Calculated properties

formula & symmetry & system & theory & remark & calculated band gap [eV] & measured \\
\hline
BaNiF4 & Cmc21 & - & TPSS & - & 1.57 & - \\
orthorhombic CaCl2 & Pnnm & - & GW (G0W0 from PBE) & - & 8.56 & band gap = 10.5 eV (single crystal, XPS and quantum yield) \\
cubic NiPtSi(1 1 0) & No. 216 & thickness t = 9.7 Å & LDA & - & 0.00 & bulk NiPtSi (P-62m): band gap = 0 eV (metallic, no gap) \\
monoclinic ZrSiN2O(0 1 0) & No. 9 & thickness t = 5.7 Å & HSE & - & 3.68 & - \\
monoclinic Sn2SSe3 & No. 8 & atomically thin sheet, 2-layer stack & HSE06@PBE & - & 1.44 & - \\
tetragonal Al4GaAs4P & No. 82 & - & PBE+D3(BJ) & - & 1.54 & - \\
HgSe & - & (110)-oriented film, thickness ≈ 9 Å, S substituted for the outermost Se & GGA-PBEsol & - & 0.54 & - \\
orthorhombic VWNb2O8(0 1 0) & No. 35 & thickness t = 6.8 Å & HSE03 & not the ground state & 0.00 & - \\